First-principles data

Ge1 Si1 in Pmma, #51; HSE06 (remark: doubtful: it includes the strain energy of another functional's geometry); energy difference ΔE with respect to the zincblende phase -2.77 meV atom⁻¹
TaWMo4 in Cmmm; rev-vdW-DF2; volume per atom 16.0 Å³ per atom
chalcopyrite BeGeAs2; PBEsol; formation enthalpy -0.16 eV per atom
Ca1 Lu2 O4 in Cmcm, #63; r2SCAN+D3(BJ); volume per atom 13.2 Å³ per atom [observed: Ca1 Lu2 O4 (Pnma): volume 13.29 Å³/atom (diffraction)]
Sr2ScNbO6 in Fm-3m, on the lattice of Ba2ScNbO6; DD-r2SCANH; calculated minimum direct band gap 4.892 eV
YAg2GaS4 in I-4, on the lattice of ScAg2GaS4; HSE06 (remark: without LO-TO splitting); highest phonon wavenumber at q = 0 (without LO–TO splitting) 366 cm-1
Ga1 N4 P1 Zn2 in I-4, #82, under biaxial strain of +3% in the (001) plane; PBEsol; lowest zone-center optical phonon frequency (negative if imaginary) 166.0 cm-1
Ga1 Ge1 P1 in P3m1, #156, shear strain of +4.5% between the [0001] and [11-20] directions; LDA (remark: without LO-TO splitting); highest phonon wavenumber at q = 0 (without LO–TO splitting) 378 cm-1
Au1 Ti2 V1 in Ama2, #40; PET-OMAD-S (machine-learned potential); bulk modulus B0 154 GPa
Sb1 Sc1 Se1 in P4/nmm, #129, +4.5% strain along [001], no Poisson relaxation; r2SCAN (remark: without LO-TO splitting); highest phonon wavenumber at q = 0 (without LO–TO splitting) 242 cm-1
Hg1 S1 Se1 Zn1 in Cc, #9, uniaxial strain ∥ [010]: -1.2%; PBEsol; lowest zone-center optical phonon frequency (negative if imaginary) 32.75 cm-1
ZnNi in R-3m; PBEsol+SOC; N(E) within ~0.2 eV of EF 0.711 states/eV per atom